At the DFT-LDA level, ThCr2Si2-type NpFe2Ge2 shows a magnetic moment of 0.58 μB per atom.

At the DFT (PBEsol) level, Co3RuNi4Si4 (space group Pm) shows a magnetic moment of 0.06 μB per atom.

At the r2SCAN+SOC level, thortveitite-type Mn2V2O7 (-2.4% biaxial strain in the (001) plane) shows a magnetic moment of 0.91 μB per atom.

At the r2SCAN+rVV10 level, CrSBr (space group C2/m) shows a magnetic moment of 1.00 μB per atom. Measurements on CrSBr (orthorhombic layered van der Waals, Pmmn) find a saturation moment per atom of 0.9167 μB (single crystal, in a saturating field, magnetization).

According to DSH, C4H12Br4FeP (space group F-43m) (-1% biaxial strain in the (001) plane) has a magnetic moment of 0.23 μB per atom.

At the hybrid DFT (HSE06) level, Pt6Mn5Fe (space group C2/m) (on the lattice of Ni6Mn5Fe) (remark: doubtful: it relaxed to a cell whose proportions differ from the given one's by over 8%) shows a magnetic moment of 2.17 μB per atom.

At the r2SCAN-L level, Co3Ni4 (space group I4/mmm) (+2.4% uniaxial strain along [001]) shows a magnetic moment of 1.08 μB per atom.

According to hybrid DFT (HSE06), Mn2Co4AlGe (space group R-3m) has a magnetic moment of 1.78 μB per atom.

At the hybrid DFT (HSE06) level, Mn2CoAl (space group F-43m) (+1.5% biaxial strain in the (110) plane, other dimensions held) shows a magnetic moment of 2.02 μB per atom. Experiment gives unstrained Mn2CoAl (inverse Heusler, F-43m) a saturation moment per atom of 0.5 μB.

According to mBEEF, AuCu3-type UPb3 has a magnetic moment of 0.00 μB per atom.

According to DFT (r2SCAN), Y2CoNi4Si3 (space group P-4m2) (-2% uniaxial strain along [100]) has a magnetic moment of 0.23 μB per atom.

According to hybrid DFT (HSE06), Cs2NaCrI6 (space group P-3m1) has a magnetic moment of 0.30 μB per atom.